Computed values

## Ag, (001)-oriented slab, ~8 Å thick
DFT (PBE) results
work function Φ: 4.23 eV

## wurtzite ZnO, (101̄0) face, film 11.4 angstroms in thickness
GLLB-SC results
theoretical energy band gap: 2.43 eV
lab value: bulk ZnO (wurtzite, P63mc): band gap 3.37 eV

## triclinic ordered Si₁.₅Ge₀.₅N₂O (P1)
r2SCAN meta-GGA results
remark: doubtful
mh* (harmonic average over directions): 2.859 mₑ

## monoclinic Li₃Mg₂ (C2/m), (100) face, film 14.4 angstroms in thickness
DFT (PBE) results
mean NN distance: 2.925 Å
slab thickness between the outermost nuclei: 12.14 Å
shortest interatomic distance d_min: 2.911 Å

## r-TiAl₂, (001) face, film 6.0 angstroms in thickness
DFT (PBE) results
γ_surf: 1.58 J m⁻²

## rhombohedral ordered Mg₀.₂Zn₀.₈S₀.₈Se₀.₂ (R3m)
PBEsol+D3 results
remark: doubtful: it includes the strain energy of another functional's geometry
heat of formation: -0.89 eV atom⁻¹

## orthorhombic ordered Ta₀.₅Nb₀.₅WSe₄ (Pmm2), neutral Nb-on-W antisite defect (site 2 of 2), 24-atom supercell, referenced to the pure elements
PET-MAD-S 1.6 (machine-learned potential) results
remark: doubtful: it includes the strain energy of another functional's geometry
E_form: -1.27 eV

## KY2AgO4 (C2/m), (010) surface, 5.1 Å film
DFT (PBEsol) results
mean NN distance: 2.201 Å
slab thickness between the outermost nuclei: 3.566 Å
shortest interatomic distance d_min: 2.081 Å

## orthorhombic ordered Sn₀.₅Si₀.₅O₂ (Cmmm), Cl incorporated on the O sublattice (4-fold site), sublattice concentration 1/16
DFT (PBEsol) results
substitutional energy: 3.60 eV

## trigonal ordered CuGa₀.₅Al₀.₅O₂ (P3̄m1), Sn incorporated on the Al sublattice, biaxial ε∥ = -1.2% on (0001), doping level 1/4
MACE-MPA-0 (machine-learned potential) results
substitutional energy: 5.67 eV

## trigonal In₃PSb₂ (P3m1), Pb incorporated on the In sublattice (next to 4 Sb), sublattice concentration 1/12
r2SCAN+rVV10+SOC results
density of states within about 0.4 eV of the Fermi energy: 0.128 states/eV per atom

## hexagonal LaRu₃B₂ (P6/mmm)
DFT (PBE) results
volume: 13.7 Å^3/atom
lab value: volume 13.63 Å³/atom (diffraction)